Computed values

| Formula | Symmetry | System | experiment | Functional | Remark | Result |
|---|---|---|---|---|---|---|
| Lu₂Au₂In | P4/mbm, no. 127 | - | - | DFT-r2SCAN | - | N(E) within ~0.4 eV of E_F 0.499 states/eV per atom |
| Zn₄Se₃Te | Pmm2, no. 25 | S-for-Te substitution (S_Te), 1-in-4 replacement | - | r2SCAN+D3(BJ) | - | lattice constant a 4.088 Å; cell length b 8.174 Å; lattice parameter c 5.555 Å; average distance from the dopant site to its 4 nearest neighbors 2.384 Å; relative variation of the volume per atom -1.669 % |
| MnPd₆In | P4/mmm, no. 123 | Tl-for-In substitution (Tl_In), 1-in-4 replacement | - | DFT-PBEsol | - | N(E) within ~0.4 eV of E_F 0.852 states/eV per atom; spin polarization near the Fermi level 7.99 %; net spin magnetic moment per cell 16.89 μ_B; maximum site-projected spin moment 3.831 μ_B |
| RuRhPtAl3 | Amm2 | - | - | DFT-PBEsol | - | formation energy from the elements -1.0 eV/atom |
| ZrNb₂N | P4/nmm, no. 129 | - | - | r2SCAN+SOC | - | atomic volume 15 A^3/atom |
| MgPd₆Zn₅ | Cmmm, no. 65 | (010) slab, t_film = 12.3 Å | - | DFT-PBEsol | - | WF 4.5 eV |
| VTaC2 | C2/m | - | - | PET-MAD-S 1.6 (machine-learned potential) | - | B_0 232 GPa |
| Sc₂V₂As₃PO₁₆ | Cm, no. 8 | - | - | DFT-r2SCAN | - | atomic volume 12 A^3/atom |
| CsRb4Br5 | Immm | Ba substituting for Rb (site 2 of 2), 1 in 12 | - | vdW-DF3-opt2 | doubtful: it includes the strain energy of another functional's geometry | ΔE_sub 0.6 eV |
| Sc₂HfRu₃ | P4/mmm, no. 123 | (101) slab, t_film = 6.0 Å | - | DFT-HSE06 | - | N(E) within ~0.2 eV of E_F 0.247 states/eV per atom |
| BaSbAs | P2₁/m, no. 11 | (010) slab, t_film = 10.7 Å | - | DFT-r2SCAN | - | avg. NN distance r_NN 2.862 Å; geometric slab thickness excluding atomic radii 8.638 Å; shortest interatomic contact 2.403 Å |
| HfZr₂CrN₄ | I4̄m2, no. 119 | - | - | v2-sregTM | - | N(E) within ~0.4 eV of E_F 0.361 states/eV per atom; spin polarization near the Fermi level 27.76 %; maximum site-projected spin moment 2.930 μ_B |
| Ga₆NP₅ | C222, no. 21 | neutral Cu interstitial (Cuᵢ), calculated in a cell of 24 atoms | - | DFT-HSE06 | - | calculated width of the largest electronic gap close to E_F 1.216 eV; calculated electronic gap between occupied and empty levels 0.000 eV |
| Hf4MoC3N2 | R-3m | B substituting for N, 1 in 6 | - | DFT-PBEsol | - | ΔE_sub 2.7 eV |
| SrScPd₂Al | I4̄m2, no. 119 | - | - | MACE-MPA-0 (machine-learned potential) | - | C44 25.92 GPa; Poisson's ratio (Hill) 0.315; longitudinal acoustic velocity (polycrystalline average) 4.010 km/s; speed of sound (shear waves, polycrystal) 2.084 km/s; elastic-constant Debye temperature T_D 247.6 K |
| Ge₂Si₇C | R3m, no. 160 | - | - | DFT-r2SCAN | - | N(E) within ~0.4 eV of E_F 0.055 states/eV per atom |
| zirconium disulphide (ZrS₂) | R3̄m, no. 166 | 2D sheet, number of layers: 4 | ZrS2 (P-3m1): ionisation energy 6.9 eV (single crystal, (001) face, photoemission threshold) | r2SCAN+D3(BJ) | - | ionisation energy 6.7 eV |
| Cs₄CdZnPb₂ | C2/m, no. 12 | neutral Zn monovacancy (V_Zn), calculated in a cell of 32 atoms | - | DFT-r2SCAN | - | calculated electronic gap between occupied and empty levels 0.103 eV |
| Ru₄Ir₄Co | I4/mmm, no. 139 | - | - | PET-OMat-S (machine-learned potential) | - | formation energy from the elements 0.0 eV/atom |
| ZnCN2 | R-3m | - | - | DFT-PBEsol | - | static dielectric constant 16 |
| Hf₅ZrN₄O₆ | Cm, no. 8 | - | - | DFT-PBEsol | - | formation energy from the elements -2.8 eV/atom |
| TaMo₃CN | Imm2, no. 44 | - | - | MACE-MPA-0 (machine-learned potential) | - | formation energy from the elements -0.3 eV/atom |
| CoSi | P21/c | (010) surface, 8.7 Å film | - | OFR2 | - | calculated band-gap energy 0.0 eV |
| V₈Ga₂C₃N₃ | P3̄m1, no. 164 | B-for-C substitution (B_C) (site 1 of 2), dopant: B, 16.7% | - | DFT-HSE06 | - | N(E) within ~0.4 eV of E_F 0.411 states/eV per atom |